First-principles data

- CuMgZn in Imma: DFT (r2SCAN) compression modulus 92 GPa [lab value: CuMgZn (phase not stated): bulk modulus 58 GPa]
- In3GeO6 in Cmc21: DFT (r2SCAN) compression modulus 143 GPa
- BiScZr in I4/mmm: DFT (r2SCAN) compression modulus 80 GPa
- Ba3Mo2O9 in R-3c: DFT (r2SCAN) compression modulus 77 GPa
- Mo3Si4Y2 in P2_1/c: DFT (r2SCAN) compression modulus 164 GPa
- Au3Ba3Pd2 in Cmcm: DFT (PBEsol) compression modulus 43 GPa
- Na3As-type Na3P: DFT (r2SCAN) compression modulus 27 GPa [lab value: bulk modulus 26.5 GPa (hexagonal Na3As-type, powder, 300 K, XRD pressure-volume data)]
- CMg2Ni4 in I4_1/amd: DFT (r2SCAN) compression modulus 143 GPa